{"compound": "Zr₃Sn", "space_group": "I4/mmm, no. 139", "method": "r²SCAN", "V/N [Å3/atom]": 22.6, "measured": "Zr3Sn (Pm-3n): volume = 22.31 Å³/atom (diffraction)"}
{"compound": "C3Bi2Se2", "space_group": "P-3m1", "method": "r²SCAN", "V/N [Å3/atom]": 22.4}
{"compound": "ThSiO₄", "space_group": "I4₁/a, no. 88", "method": "r²SCAN", "V/N [Å3/atom]": 12.1, "measured": "ThSiO4 (I41/amd): volume = 13.45 Å³/atom (diffraction)"}
{"compound": "Ag₇MgBeAl₇Te₁₆", "space_group": "P2, no. 3", "method": "HSEsol", "V/N [Å3/atom]": 29.5}
{"compound": "GaSi₂P₃", "space_group": "P4/m, no. 83", "method": "r²SCAN", "V/N [Å3/atom]": 20.9}
{"compound": "MgTaAl₂", "space_group": "P4/mmm, no. 123", "method": "r²SCAN", "V/N [Å3/atom]": 17.6}
{"compound": "RbTaTeO₆", "space_group": "P2/c, no. 13", "method": "HSE06", "V/N [Å3/atom]": 15.1}
{"compound": "CsPt3CdIn4", "space_group": "P-4m2", "method": "r2SCAN+rVV10", "V/N [Å3/atom]": 24.3}
{"compound": "BeB₂O₄", "space_group": "I4̄, no. 82", "method": "HSE06", "V/N [Å3/atom]": 6.9}
{"compound": "Cs₂Mg₂S₃", "space_group": "C2/m, no. 12", "method": "r2SCAN+rVV10", "V/N [Å3/atom]": 29.2}
{"compound": "Ti₄Ir₂C₃", "space_group": "P3̄m1, no. 164", "method": "r²SCAN", "V/N [Å3/atom]": 11.8}
{"compound": "Cu₂GeTe₃", "space_group": "Imm2, no. 44", "method": "r²SCAN", "V/N [Å3/atom]": 26.8}
{"compound": "NaMgAlB26C6N20", "space_group": "P3", "method": "r²SCAN", "V/N [Å3/atom]": 9.7}
{"compound": "Ga₂₃Sn₆IrO₄₈", "space_group": "Cm, no. 8", "method": "r2SCANh", "V/N [Å3/atom]": 11.5}
{"compound": "Fe₂Ni₃", "space_group": "C2/m, no. 12", "method": "r²SCAN", "V/N [Å3/atom]": 11.0}
{"compound": "Mg3Sb2", "space_group": "P-3m1", "method": "r2SCAN+rVV10", "V/N [Å3/atom]": 25.9, "measured": "volume = 26.18 Å³/atom (diffraction)"}
{"compound": "YHfN₂", "space_group": "R3̄m, no. 166", "method": "r²SCAN", "V/N [Å3/atom]": 12.9}
{"compound": "CsGaTeS", "space_group": "C2/c, no. 15", "method": "r²SCAN", "V/N [Å3/atom]": 35.0}
{"compound": "AgBi₁₆Zr₁₅O₅₆", "space_group": "P1, no. 1", "method": "r²SCAN", "V/N [Å3/atom]": 14.8}
{"compound": "AuSi₇(P₂O₇)₈", "space_group": "P1̄, no. 2", "method": "r²SCAN", "V/N [Å3/atom]": 11.7}
{"compound": "Zr₃Ta₂N₆", "space_group": "R3̄m, no. 166", "method": "r²SCAN", "V/N [Å3/atom]": 12.4}
{"compound": "Mg3WO6", "space_group": "R-3", "method": "HSE06", "V/N [Å3/atom]": 10.9}
{"compound": "LiHfPd₂", "space_group": "I4/mmm, no. 139", "method": "r²SCAN", "V/N [Å3/atom]": 15.7}
{"compound": "ordered MgSe₀.₅S₀.₅", "space_group": "R3̄m, no. 166", "method": "r2SCAN+rVV10", "V/N [Å3/atom]": 18.8}
{"compound": "La₂TeS₂", "space_group": "Pnma, no. 62", "method": "HSE06+D3", "V/N [Å3/atom]": 26.3}
{"compound": "Ca₈(OH)₁₄Te·H₂O", "space_group": "Cm, no. 8", "method": "r2SCAN+rVV10", "V/N [Å3/atom]": 12.2}
{"compound": "Fe5Co6Ga", "space_group": "Immm", "method": "r²SCAN", "V/N [Å3/atom]": 11.5}
{"compound": "Ni7CoNSe15", "space_group": "Cm", "method": "r²SCAN", "V/N [Å3/atom]": 17.8}
{"compound": "LiLu₂CuSe₄", "space_group": "P2₁/c, no. 14", "method": "r²SCAN", "V/N [Å3/atom]": 22.9}
{"compound": "Ra2GeO4", "space_group": "Pbam", "method": "r²SCAN", "V/N [Å3/atom]": 18.2}
{"compound": "Ni₄In₂RhSbO₁₂", "space_group": "R3, no. 146", "method": "r2SCAN+U", "V/N [Å3/atom]": 10.9}
{"compound": "CuAlTeS", "space_group": "Cc", "method": "r²SCAN", "V/N [Å3/atom]": 22.5}